- Pt7Cu (space group Fm-3m), -1% uniaxial strain along [111]: PET-OMAD-S (machine-learned potential) E_strain 1.092 meV per atom, uniaxial normal stress (compression negative) -2.428 GPa
- Ti2MoAl (space group P4/mmm, no. 123): DFT (r2SCAN) formation energy from the elements -0.37 eV atom⁻¹
- PbBiSbB2O7 (space group R3), on the lattice of BaBiSbB2O7: RS-DDH calculated band gap 3.58 eV
- Y4AlS3 (space group I4/mmm, no. 139): hybrid DFT (HSE06) C33 192.6 GPa, C44 36.67 GPa, Poisson's ratio (Voigt–Reuss–Hill average) 0.231, speed of sound (longitudinal, polycrystalline) 5.815 km s⁻¹, transverse wave speed cT in a polycrystalline solid 3.439 km s⁻¹, θD from the mean sound velocity 401.5 K
- wolframite-type NiWO4, (010) biaxial strain, ε = -1%: hybrid DFT (HSE06) magnetic moment per atom 0.33 μB/atom
- Ba3SnO4 (space group Amm2, no. 38): mTASK absorption edge at α = 10 μm⁻¹ 3.941 eV, optical reflectance for 589 nm light 11.25 %, refractive index at 589 nm 2.009, imaginary part of the refractive index at 589 nm 0.000, refractive index at 193 nm 1.975, imaginary part of the refractive index at 193 nm 0.637
- Sr2La2NiW2O12 (space group R-3m), at 5 GPa: DFT (r2SCAN) ΔV/V0 -3.371 %
- CoPt2Cu3 (space group Pmmm, no. 47), (001) biaxial strain, ε = +0.5%: DFT (PBEsol) (remark: doubtful) magnetocrystalline anisotropy energy (MAE, easy axis positive) 0.001 meV per atom, uniaxial magnetocrystalline anisotropy constant Ku (positive for easy axis) 0.018 MJ/m³
- TaIr7 (space group Fm-3m, no. 225): PBEsol+SOC average DOS within approximately ±0.2 eV of the Fermi level 0.809 states/eV per atom
- CeNi2Al3 (space group P6/mmm, no. 191): DFT (PBEsol) calculated band gap 0.00 eV [experimental value: band gap 0 eV (metallic, no gap)]
- CsY2TlS4 (space group P-6m2, no. 187): PET-MAD-S 1.6 (machine-learned potential) (remark: without LO-TO splitting) highest optical phonon frequency at Γ 308 1/cm
- La5N4As (space group Immm, no. 71): DFT (r2SCAN) formation energy from the elements -1.49 eV atom⁻¹
- Ag2In3Sn (space group C2/m): DFT (r2SCAN) formation energy from the elements 0.08 eV atom⁻¹
- AsS2 (space group Pa-3): rev-vdW-DF2 formation energy from the elements 0.08 eV atom⁻¹
- HfTiO4 (space group P-42_1m, no. 113), (001) biaxial strain, ε = +1.6%: hybrid DFT (HSE06) calculated band gap 3.94 eV [experimental value: HfTiO4 (orthorhombic, Pbcn): optical gap 3.42 eV (film, annealed, indirect allowed transition, XPS Hf:Ti 0.38:0.62, optical absorption)]
- Sn2MgO3 (space group Pmn2_1, no. 31): r²SCANh calculated min. direct gap 2.241 eV, median energy of optical transitions 5.009 eV